Simulation summary

Nb3Co8Pt (P3m1), Hf substituting for Nb (next to 12 Co, 1 Nb and 3 Pt), 1 in 9 by PET-OMat-S (machine-learned potential) (remark: not the ground state) => substitution energy -0.89 eV
keatite (SiO2) (P43212), B substituting for Si (site 1 of 2), 1 in 12 by hybrid DFT (HSE06) (remark: doubtful: it includes the strain energy of another functional's geometry) => substitution energy 4.83 eV
MgAg2SiTe4 (I-42m) by optB88-vdW => computed electronic band gap 0.39 eV
Mn2ZnC (manganese zinc carbide) (R-3m, No. 166) by PET-OMat-S (machine-learned potential) => Voigt–Reuss–Hill shear modulus 69.94 GPa, Young's modulus (Voigt–Reuss–Hill average) 181.8 GPa, elastic modulus C11 265.7 GPa, elastic modulus C12 91.12 GPa, elastic modulus C13 103.1 GPa, elastic modulus C33 236.0 GPa
BaLaAuTe3 (P2_1/m), neutral Au-on-Te antisite defect (next to 1 Au), 24-atom simulation cell by DFT (r2SCAN) => computed largest spacing between adjacent energy levels near the Fermi level 0.440 eV, computed HOMO-LUMO gap 0.000 eV
(11-20) hexagonal gadolinium sesquioxide surface, thickness t = 7.4 Å by hybrid DFT (HSE06) => computed electronic band gap 3.68 eV; vs observed: bulk Gd2O3 (Ia-3): band gap 5.2 eV
Y-Rh-Cu-Ga compound YRh4CuGa2 (P4/mmm, No. 123), Ga-site Sn (SnGa) (14-fold site), sublattice concentration 1/8 by DFT (PBEsol) => DOS within ~0.4 eV of E_F 0.465 states/eV per atom
Ti2ZnO (P21/m) by DFT (PBEsol) (remark: doubtful: it relaxed to a cell whose proportions differ from the given one's by over 8%) => DOS within ~0.4 eV of E_F 0.697 states/eV per atom
LaPt2Al3 (P6/mmm) by TM => DOS within ~0.4 eV of E_F 0.524 states/eV per atom
ScInCrF6 (scandium indium chromium fluoride) (C2, No. 5), (100) facet, thickness t = 8.7 Å by DFT (PBEsol) => valence band maximum below the vacuum level 4.83 eV
4H-ZnS (P63mc), Sn substituting for Zn (site 2 of 2), 1 in 16 by vdW-DF3-opt1 (remark: doubtful: it includes the strain energy of another functional's geometry) => substitution energy 2.27 eV
Pt-Pd compound Pt2Pd3 (I4/mmm, No. 139), neutral Pt vacancy (VPt), 25-atom supercell by DFT (PBEsol) => DOS within ~0.4 eV of E_F 1.601 states/eV per atom
Rh3Ni2CuAl6 (C2/m), (001) surface, 6.2 Å film by r²SCAN+rVV10 (remark: doubtful) => DOS within ~0.2 eV of E_F 0.425 states/eV per atom
Fe-Co-Ni compound Fe4Co5Ni7 (P2/m, No. 10), neutral Fe vacancy (VFe) (site 3 of 4), 32-atom supercell by HISS => DOS within ~0.4 eV of E_F 0.188 states/eV per atom, DOS spin polarization near E_F 8.17 %, total magnetization of the cell 54.28 μB, largest single-site spin moment (m_max) 3.453 μB
Sn3Sb2As (I4/mmm, No. 139) by DFT (r2SCAN) => average volume per atom 27.3 Å^3/atom
In4PAs2Sb (P-42m, No. 111), neutral P vacancy (VP), relative to the pure elements, supercell of 32 atoms by r²SCAN+SOC (remark: doubtful: it includes the strain energy of another functional's geometry) => defect formation enthalpy ΔH_f 2.44 eV
Mg2Si (Fm-3m), (311) surface, 11.4 Å film by DFT (r2SCAN) => electron affinity (EA) 3.51 eV
LaPdAuIn (R3m), (11-20) surface, 4.7 Å film by optB88-vdW => electron work function 2.97 eV
TaRu3 (P63/mmc), (0001) surface, 4.3 Å film by v2-sregTM => DOS within ~0.2 eV of E_F 1.208 states/eV per atom
Ca5Zn4Ge (P4/mmm), (110) surface, 7.6 Å film by hybrid DFT (HSE06) => DOS within ~0.2 eV of E_F 0.569 states/eV per atom
Ba2SrGe6 (barium strontium germanide) (Immm, No. 71), Sr-site Ta (TaSr), sublattice concentration 1/4 by r²SCAN+SOC => DOS within ~0.4 eV of E_F 0.254 states/eV per atom
MgAl10O16 (R3m), neutral O vacancy (site 4 of 8), 27-atom cell by evGW@r²SCAN => computed largest spacing between adjacent energy levels near the Fermi level 5.508 eV, computed HOMO-LUMO gap 5.508 eV
Sn4Ge5Si7 (Cm, No. 8), Si-site C (CSi) (site 1 of 7), sublattice concentration 1/14 by DFT (r2SCAN) => lattice parameter along the a axis 27.47 Å, lattice constant b 4.040 Å, cell parameter along the c axis 7.016 Å, avg. dopant–NN distance (4 neighbors) 2.192 Å, volumetric strain based on volume per atom -3.192 %
Hf-Ti-Ni compound HfTiNi8 (P4/m, No. 83) by hybrid DFT (HSE06) => average volume per atom 11.8 Å^3/atom
Cs2Li3I5 (cesium lithium iodide) (C2/m, No. 12), (010) facet, thickness t = 9.3 Å by hybrid DFT (HSE06) => surface energy σ 0.09 J/m^2
HfB12 (hafnium dodecaboride) (Fm-3m, No. 225), (001) facet, thickness t = 3.7 Å by r²SCAN+rVV10 => electron work function 6.10 eV
1T-VSe2 (P-3m1), Br substituting for Se, 1 in 18 by HISS => total magnetization of the cell 11.86 μB, largest single-site spin moment (m_max) 1.810 μB
SrGa2Al (Pnma), (110) surface, 9.1 Å film by HISS (remark: doubtful: it includes the strain energy of another functional's geometry) => surface energy σ 0.95 J/m^2
Cu-Mn-Sn compound CuMn2Sn2 (P2/c, No. 13), Sn-site Bi (BiSn) (6-fold site), sublattice concentration 1/12 by DFT (r2SCAN) => DOS within ~0.4 eV of E_F 0.523 states/eV per atom, DOS spin polarization near E_F -27.56 %, total magnetization of the cell 39.42 μB, largest single-site spin moment (m_max) 3.660 μB
Ir-Rh-Ni compound IrRhNi2 (I-4m2, No. 119) by hybrid DFT (HSE06) => DOS within ~0.4 eV of E_F 0.759 states/eV per atom
beta-Mn2V2O7 (C2/m) by HSE12 => computed electronic band gap 2.17 eV; vs observed: band gap 1.75 eV (beta, monoclinic thortveitite-like, powder, UV-vis diffuse reflectance)
Ru-Au-Zn compound RuAuZn2 (P4/mmm, No. 123), neutral Au on the Zn site (AuZn), relative to the pure elements, supercell of 32 atoms by PET-MAD-S 1.6 (machine-learned potential) => defect formation enthalpy ΔH_f 1.49 eV